Calculated properties

GGA-PBEsol predicts that Sn2RbKS3 (space group R-3m, rhombohedral) has an effective mass of electrons of 0.24 mₑ.

r2SCAN+D3(BJ)-ATM predicts that a neutral vacant carbon site (Va_C) (next to 4 Nb and 2 Ta) in VNb4TaC3 (space group P1, triclinic) (36-atom supercell, referenced to the pure elements) has a formation enthalpy of 3.10 eV.

GGA-PBEsol gives palladium on the nickel site (Pd_Ni) in 2H-barium nickel trioxide (site fraction 1/6) a ΔE_sub of 1.37 eV.

r2SCAN-L predicts that AgW6 (space group C2/m, monoclinic) has an electronic density of states near the Fermi level (within about 0.2 eV) of 0.523 states/eV per atom.

r²SCAN gives PdPt6Ru (space group P4/mmm, tetragonal) a unit cell dimension a of 3.910 Å and a c of 7.845 Å.

r²SCAN gives the (001) surface of W6Ta5Hf (space group Immm, orthorhombic) (thickness t = 20.5 Å) an avg. NN distance r_NN of 2.770 Å, a geometric slab thickness excluding atomic radii of 18.27 Å and a smallest interatomic separation of 2.736 Å.

SevenNet-l3i5 (machine-learned potential) gives neutral antisite tantalum on the platinum sublattice (Ta_Pt) (site 4 of 5) in ordered Ta0.5Nb0.5Pt7 (space group P4/mmm, tetragonal) (32-atom supercell, referenced to the pure elements) a formation enthalpy of -0.64 eV.

HSE gives neutral antisite mercury on the zinc sublattice (Hg_Zn) (site 3 of 3) in Zn3Hg3S2Se4 (space group P3m1, trigonal) (calculated in a cell of 48 atoms) an average outward displacement of the defect's nearest neighbors of 0.145 Å and a largest host-atom relaxation distance of 0.180 Å.

r2SCAN+rVV10 gives AlCu2BSe4 (space group I-4, tetragonal) a theoretical largest eigenvalue gap in the neighborhood of the Fermi level of 1.868 eV and a theoretical HOMO-LUMO gap of 1.868 eV.

DFT-LDA gives P substituting for Te in CdZn2S2Te (space group Imm2) (1 in 5) (remark: doubtful) a net spin magnetic moment per cell of 0.246 μB and a maximum atom-resolved spin moment of 0.107 μB.

SevenNet-0 (machine-learned potential) gives GaCoY (space group P-62m, hexagonal) an elastic tensor component C44 of 34.40 GPa, a ν_H of 0.396, a speed of sound (longitudinal, polycrystalline) of 4.331 km s⁻¹, a S-wave velocity of the polycrystalline material of 1.799 km s⁻¹ and a θ_D^el of 231.7 K.

r²SCAN gives a neutral vacant titanium site (Va_Ti) (site 3 of 3) in NbTi3Cr2N6 (space group P3m1, trigonal) (calculated in a cell of 48 atoms) an electronic density of states near the Fermi level (within about 0.4 eV) of 0.297 states/eV per atom, a spin polarisation near the Fermi level of -12.02 %, a net spin magnetic moment per cell of 20.69 μB and a maximum atom-resolved spin moment of 2.498 μB.

AM05 gives the (10-10) surface of Zn2CuY3Mg3 (space group P-62m, hexagonal) (thickness t = 19.2 Å) a theoretical band gap of 0.00 eV.

r²SCAN predicts that Ge4Sn4SeS3Te4 (space group Pm, monoclinic) (remark: doubtful: it includes the strain energy of another functional's geometry) has an enthalpy of mixing ΔH_mix from the R3m end members GeSnSTe and GeSnSeTe of 1.050 meV per atom.

r²SCAN predicts that CuNi4Pt5 (space group P4/mmm, tetragonal) has a unit cell dimension a of 2.720 Å, a c of 17.83 Å, a crystallographic density D_x of 16.03 g/cm3, an avg. NN distance r_NN of 2.615 Å and a smallest interatomic separation of 2.603 Å.

r²SCAN gives niobium on the tantalum site (Nb_Ta) in Ta4Zr (space group I4/m, tetragonal) (site fraction 1/20) an electronic density of states near the Fermi level (within about 0.4 eV) of 1.286 states/eV per atom.

r²SCAN gives Al4CuPt (space group C2/m, monoclinic) a unit cell dimension a of 7.100 Å, a lattice constant b of 4.099 Å and a c of 13.78 Å.

GGA-PBEsol predicts that ordered Fe5Ga0.5Al2.5 (space group C2, monoclinic) has an electronic density of states near the Fermi level (within about 0.4 eV) of 0.770 states/eV per atom, a spin polarisation near the Fermi level of -37.08 % and a maximum atom-resolved spin moment of 2.277 μB.

PET-OMat-S+D3(BJ) (machine-learned potential) gives the (11-20) surface of B2PSb (space group R3m, rhombohedral) (thickness t = 10.4 Å) an E_surf of 1.39 J m⁻².

GGA-PBEsol predicts that InAgAu (space group P4/nmm, tetragonal) has an electronic density of states near the Fermi level (within about 0.2 eV) of 0.334 states/eV per atom.

optB88-vdW predicts that a neutral vacant indium site (Va_In) in Al2GaInN4 (space group Amm2, orthorhombic) (32-atom supercell, referenced to the pure elements) (remark: doubtful: it includes the strain energy of another functional's geometry) has a formation enthalpy of 5.27 eV.

GGA-PBEsol gives Ni4Co2Ru5Fe3 (space group Amm2, orthorhombic) (remark: doubtful) a magnetic moment of 0.35 μB/atom.

vdW-DF2 predicts that the (001) surface of RhTaP (space group Pnma, orthorhombic) (thickness t = 10.7 Å) (remark: doubtful: it includes the strain energy of another functional's geometry) has an E_surf of 1.36 J m⁻².

WC predicts that the (100) surface of Ag7In3 (space group C2/m) (7.3 Å film) (remark: doubtful: it includes the strain energy of another functional's geometry) has an E_surf of 1.06 J m⁻².

r²SCAN predicts that Ru4BaSb12 (space group Im-3, cubic) has a unit cell dimension a of 9.379 Å. In experiments on it, a = 9.315 Å (powder, X-ray diffraction).

HSE12s predicts that Al2NiNb (space group I-4m2, tetragonal) has a theoretical band gap of 0.00 eV.

GGA-PBEsol predicts that Cd3PCl3 (space group Pm, monoclinic) has a theoretical largest eigenvalue gap in the neighborhood of the Fermi level of 1.148 eV and a theoretical HOMO-LUMO gap of 1.148 eV. As measured, Cd3PCl3 (phase not stated) has an optical gap of 2.7 eV (UV-visible absorption).

HSE predicts that a neutral B-on-S antisite in Nb4B2SnS (space group P-6m2) (32-atom cell) (remark: doubtful: the average over energy may be far from the value at the Fermi level itself, and can even change the other way) has an electronic density of states near the Fermi level (within about 0.4 eV) of 0.326 states/eV per atom.

HISS predicts that the (100) surface of InGaS2 (space group P21/m) (12.7 Å film) has a theoretical lowest direct bandgap of 2.290 eV.

r2SCAN+SOC gives a neutral vacant nitrogen site (Va_N) (site 1 of 2) in Zr2Y3N4 (space group P-3m1, trigonal) (calculated in a cell of 36 atoms) an electronic density of states near the Fermi level (within about 0.4 eV) of 0.421 states/eV per atom.

HSE predicts that a neutral Rh vacancy (4-fold site) in SrRh6SbAs3 (space group P-6m2) (33-atom cell) has an electronic density of states near the Fermi level (within about 0.4 eV) of 0.375 states/eV per atom.

r²SCAN predicts that a neutral magnesium self-interstitial (Mg_i) in Zn3MgSeTe3 (space group Cm, monoclinic) (32-atom supercell, referenced to the pure elements) has a formation enthalpy of 0.50 eV.